MnPtNi2 [Cmmm, orthorhombic] by RPBE (remark: not the ground state) -> net magnetic moment 1.29 μB/atom
cubic BZO, -2.4% uniaxial strain parallel to [110] by vdW-DF-cx -> energy relative to the unstrained cell 6.471 meV/atom, uniaxial stress, positive in tension -5.892 GPa
germanium monotelluride [F-43m, cubic] by PBE -> volume 38.3 Å³/atom; vs measured: GeTe (Fm-3m): volume 27.27 Å³/atom (diffraction)
ordered NbAs0.5P0.5 [Pc, monoclinic], ε = +1.5% along [010], all other strain components zero by PBE -> mean distance to the nearest neighbour 2.571 Å, shortest distance from P to its first shell of neighbours 2.566 Å, longest distance from P to its first shell of neighbours 2.644 Å
SnPtS4 [P2/m, monoclinic] by PBE+D3(BJ) (remark: without LO-TO splitting) -> highest zone-center phonon frequency 333 cm-1
Mg3ZnO4 [P4/mmm] by PBE -> theoretical smallest direct gap 3.909 eV
titanium mononitride by LDA -> density of states within about 0.2 eV of the Fermi level 0.388 states/eV per atom, mean Fermi velocity 7.563 10⁵ m/s, shear modulus (Hill average) 214.4 GPa, Young's modulus (Hill average) 527.5 GPa, elastic constant C11 702.2 GPa, elastic constant C12 137.7 GPa; vs measured: shear modulus 192 GPa (cubic), Young's modulus 450 GPa (298 K), C11 625 GPa (cubic), C12 165 GPa (cubic)
ordered Hg0.5Zn0.5Se [R3m, rhombohedral] by Stillinger-Weber (force field) -> lowest optical phonon at the zone centre (negative if imaginary) 56.38 cm⁻¹
ordered CdW0.5Mo0.5O4 [P2, monoclinic], -2.4% uniaxial strain parallel to [001] by PBE+rVV10L -> energy relative to the unstrained cell 3.321 meV/atom, uniaxial stress, positive in tension -3.311 GPa
TaNbO5 [Pm, monoclinic], biaxial ε_∥ = +1.6%, (001) plane by PBEsol -> lattice constant a 3.900 Å, lattice constant b 3.915 Å, lattice constant c 6.733 Å, density 5.972 g/cm³, mean distance to the nearest neighbour 1.942 Å, shortest distance from Nb to its first shell of neighbours 1.872 Å
Pb2ZrSnO6 [Fm-3m, cubic], external pressure of 7.5 GPa by PBEsol -> lattice constant a 8.103 Å, density 8.994 g/cm³, mean distance to the nearest neighbour 2.186 Å, shortest distance from Pb to another atom 2.865 Å
ordered Ge0.5Sn0.5O [P4mm, tetragonal], in the unit cell of CdSnO2 by HSE06@PBE -> theoretical band gap 1.95 eV